According to PET-MAD-S 1.6 (machine-learned potential), GeSi4C5 in I-4 (remark: without LO-TO splitting) has a highest optical phonon frequency at Γ of 830 cm⁻¹. When unstrained BaTiO3 (P4mm) is measured, the highest zone-centre phonon is 515 cm⁻¹ (single crystal, Raman). At the PET-MAD-S 1.6 (machine-learned potential) level, cubic BaTiO3 (uniaxially strained by -0.5% along [110]) (remark: without LO-TO splitting) shows a highest optical phonon frequency at Γ of 463 cm⁻¹. At the DFT-PBE level, SrSnO3 in Pm-3m (fixed SrTiO3 cell) (remark: without LO-TO splitting) shows a highest optical phonon frequency at Γ of 834 cm⁻¹. According to PET-OMat-S (machine-learned potential), Ba2TiSnO6 in Fm-3m (remark: without LO-TO splitting) has a highest optical phonon frequency at Γ of 710 cm⁻¹. According to DFT-PBE, marcasite FeTe2 in Pnnm (remark: without LO-TO splitting) has a highest optical phonon frequency at Γ of 262 cm⁻¹. Measurements on unstrained TiNiSn (F-43m) find a highest zone-centre phonon of 255 cm⁻¹ (Raman spectroscopy). At the SevenNet-0+D3(BJ) (machine-learned potential) level, half-Heusler TiNiSn (+2.25% equibiaxial strain in (001), other strain components zero) (remark: without LO-TO splitting) shows a highest optical phonon frequency at Γ of 209 cm⁻¹. In the lab, unstrained SrF2 (fluorite, Fm-3m) shows a highest zone-centre phonon of 383 cm⁻¹ (300 K). At the DFT-PBE level, cubic SrF2 in Fm-3m (+1% equibiaxial strain in (110), other strain components zero) (remark: without LO-TO splitting) shows a highest optical phonon frequency at Γ of 264 cm⁻¹. At the DFT-PBEsol level, hcp Fe (+1.5% biaxial strain parallel to (0001)) (remark: without LO-TO splitting) shows a highest optical phonon frequency at Γ of 342 cm⁻¹.